Simulation summary

formula & symmetry & system & method & cell volume per atom [Å³ per atom] & observed \\
\hline
Li5AgCu4 & Cmmm & -0.75% uniaxial strain along [100] & r2SCAN meta-GGA & 13.7 & - \\
Ag4Cl3Br & I-42m, No. 121 & - & r²SCAN+D3(BJ) & 27.1 & - \\
CuC2NH2Br & P-1, No. 2 & -2.4% (010) biaxial strain & rev-vdW-DF2 & 13.5 & unstrained CuC2NH2Br (P-1): volume = 13.89 Å³/atom (120 K, diffraction) \\
Ta2RuAl3 & R-3m, No. 166 & - & DFT (PBEsol) & 15.1 & - \\
TiGaSi & Cmcm, No. 63 & +1.2% (001) biaxial strain & HSE06 hybrid DFT & 15.1 & - \\
Ni4Zn3Al & I4/mmm, No. 139 & - & r2SCAN meta-GGA & 11.6 & - \\
Hg5STe4 & Imm2, No. 44 & - & DFT (PBEsol) & 32.5 & - \\
cadmium oxide (CdO) & R3m, No. 160 & under uniaxial strain of -1% in the [0001] direction & PET-OMat-S+D3(BJ) (machine-learned potential) & 16.7 & unstrained CdO (Fm-3m): volume = 12.94 Å³/atom (diffraction) \\